Simulation summary

According to r²SCAN, La3Ta2N6(103) (I4/mmm) has a work function of 2.86 eV.

At the r²SCAN level, Ag3Au3In(11-20) (P63/m) shows a work function of 4.55 eV.

At the r²SCAN level, V7W2Mo2(10-1) (C2/m) shows a work function of 4.41 eV.

According to r²SCAN, LaPd2Al2(103) (P4/nmm) has a work function of 3.76 eV.

According to r²SCAN, Fe6GeB2(22-1) (C2/m) has a work function of 4.82 eV.

At the r²SCAN level, kagome FeSn(0001) shows a work function of 4.68 eV. In the lab, FeSn (hexagonal kagome (alternating Fe3Sn and Sn2 layers), P6/mmm) shows a work function of 4.1 eV (film, (0001) face, secondary electron cut-off photoemission).

According to r²SCAN, ZrNbP(210) (Pnma) has a work function of 3.89 eV.

According to r²SCAN, Hf6TcFe5(110) (Immm) (no spin) has a work function of 3.69 eV.

According to r²SCAN, Ti3Nb2Mo(10-1) (P21/m) has a work function of 4.52 eV.

At the r²SCAN level, HfZr2Rh3(114) (Immm) shows a work function of 3.97 eV.

At the r²SCAN level, the (103) surface of BaYTl2 (P4/mmm) shows a work function of 2.69 eV.

According to r²SCAN, the (101) surface of Zr2Si (I4/mcm) has a work function of 3.26 eV.

According to r²SCAN, YPt2Si(101) (Pnma) has a work function of 3.05 eV.

According to r²SCAN, Ta5Ga2C3(01-12) (R-3m) has a work function of 3.89 eV.

At the r²SCAN level, Fe4CoAl(11-20) (P3m1) shows a work function of 4.76 eV.

At the r²SCAN level, Mn2VGa(331) (Fm-3m) shows a work function of 3.90 eV.